Computed values

1. Cd2 Mg1 S3 (Imm2), keeping the MgCd2Se3 lattice: SCAN hole eff. mass (directional harmonic avg.) 0.536 m_0
2. hcp Cd (P63/mmc): DFT-LDA volume per atom 20.4 A^3/atom; vs measured: volume = 21.59 Å³/atom (diffraction)
3. Sb1 Sc1 Te3 (R3m): rev-vdW-DF2 (remark: doubtful: it includes the strain energy of another functional's geometry) formation energy -0.66 eV per atom
4. Cd1 Hg1 S1 Se1 (P3m1): MACE-MPA-0 (machine-learned potential) volume per atom 28.6 A^3/atom
5. tetragonal BaTiO3, shear strain of +3.6% between the [110] and [001] directions: DFT (PBEsol) (remark: doubtful: the cells may differ in a second way, such as a distortion that only some of them made, so their differences needn't come from the stated change) theoretical direct band gap 2.498 eV; vs measured: unstrained BaTiO3 (tetragonal, P4mm): smallest direct gap = 3.05 eV (single crystal, 298 K, from k^2 extrapolation, optical absorption edge)
6. K1 N1 O3 (R32): PET-MAD-S 1.6+D3(BJ) (machine-learned potential) relative total energy (Pnma phase taken as zero) 33.93 meV atom⁻¹
7. In1 N3 Sc1 Y1 (P3m1): DFT (PBEsol) lattice parameter a 3.322 Å, lattice constant c 7.950 Å, calculated density 6.353 g/cc, avg. NN distance r_NN 2.307 Å
8. KSrNb2O6 (P4/mmm): DFT (PBE) formation energy -2.76 eV per atom
9. O2 Ti1 (Cmc21): DFT (PBE) calculated density 1.786 g/cc, avg. NN distance r_NN 1.820 Å, lattice parameter a 5.947 Å, cell parameter along the b axis 10.30 Å, lattice constant c 9.698 Å, ⟨d⟩ from the Ti site to its 4 NNs 1.820 Å; vs measured: O2 Ti1 (tetragonal): density = 4.23 g/cm³ (298 K)
10. PbSrHf2O6 (P4/mmm): DFT (PBEsol) calculated density 9.002 g/cc, avg. NN distance r_NN 2.216 Å, lattice parameter a 4.100 Å, lattice constant c 8.205 Å, ⟨d⟩ from the Pb site to its 12 NNs 2.922 Å
11. Ta2Nb2As4SbP3 (Cm), -1.5% biaxial strain in the (010) plane, other dimensions held: SevenNet-l3i5 (machine-learned potential) elastic strain energy 8.644 meV atom⁻¹, mean biaxial stress (tension positive) -5.321 GPa
12. TaVSe5 (Cmcm), at 6 GPa: DFT (PBEsol) D(E) averaged from about 0.4 eV below to about 0.4 eV above E_F 0.671 states/eV per atom
13. Br1 Cs1 F2 Tl1 (Imm2), +2% strain along the [001] axis, no transverse cell relaxation: DFT (PBE) avg. NN distance r_NN 2.563 Å, shortest F nearest-neighbour distance 2.219 Å, first-shell F bond distance (max.) 2.254 Å
14. beta-brass (CuZn) (Pm-3m): AM05 D(E) averaged from about 0.4 eV below to about 0.4 eV above E_F 0.253 states/eV per atom
15. layered hexagonal ScN, under uniaxial strain of -1% in the [0001] direction: revPBE+D3(BJ)-ATM minimum optical phonon frequency ω_min at the Γ point (imaginary modes negative) 280.3 cm^-1
16. Al8 Co2 Ta1 Ti1 (Imm2), +2% (001) biaxial strain: DFT (PBEsol) volume per atom 14.6 A^3/atom